1. GdNi5 in P6/mmm, +3% uniaxial strain along [11-20]: DFT (PBEsol) density of states within about 0.2 eV of the Fermi energy 1.135 states/eV per atom, spin polarisation near the Fermi level -12.07 %, maximum local spin moment 6.869 μB, energy relative to the unstrained structure 6.581 meV/atom, σ (uniaxial, tension positive) 5.154 GPa
2. Sc2In3Ga3O12 in R3: MACE-MPA-0 (machine-learned potential) formation energy -2.27 eV per atom
3. Cd$_4$SSe$_2$Te in Pm, uniaxially strained by +1.5% along [010], zero transverse strain: DFT (PBE) ⟨d$_{NN}$⟩ 2.661 Å, smallest first-neighbour distance of tellurium 2.815 Å, longest Te bond length in the first coordination shell 2.856 Å
4. Cd$_2$SSe in P3m1, P3m1 ordering, 25% unlike pairs: DFT (PBEsol) average volume per atom 26.5 Å³ per atom
5. Na$_5$Cl$_4$Br in R$\bar{3}$m, (0001) plane strained biaxially by +2.4%: PET-MAD-S 1.6+D3(BJ) (machine-learned potential) energy relative to the unstrained structure 3.366 meV/atom, mean in-plane stress σ$_∥$ (positive = tensile) 0.969 GPa
6. Ba2InSbTe5 in Cmc21: DFT (PBEsol) average volume per atom 35.2 Å³ per atom; vs measured: Ba2InSbTe5 (Pnma): volume 35.34 Å³/atom (153 K, diffraction)
7. tungsten molybdenum selenide W$_3$MoSe$_8$ in Pmm2, [010] axis strained uniaxially by +1.2%: DFT (PBE) (remark: doubtful) electron effective mass m* 0.78 m_e
8. platinum sulfide PtS$_2$ in P$\bar{3}$m1: DFT-LDA elastic constant C$_{44}$ 68.02 GPa, ν$_{VRH}$ 0.208
9. zirconium titanium vanadium oxide ZrTiV$_2$O$_8$ in C222, [100] axis strained uniaxially by -0.5%: DFT (PBEsol) a-axis lattice constant 5.329 Å, lattice constant b 9.767 Å, c-axis lattice parameter 5.377 Å, ρ 4.379 g/cm³, ⟨d$_{NN}$⟩ 1.916 Å, smallest first-neighbour distance of vanadium 1.908 Å
10. copper indium fluoride CuInF$_4$ in C2/m, (001) plane strained biaxially by -0.8%: DFT (PBEsol) (remark: doubtful) lattice constant b 7.266 Å
11. ScCd$_4$ intermetallic in I4/m: DFT (PBEsol) average volume per atom 20.5 Å³ per atom
12. L12 Pd$_3$Ni: DFT (PBEsol) B$_0$ 218 GPa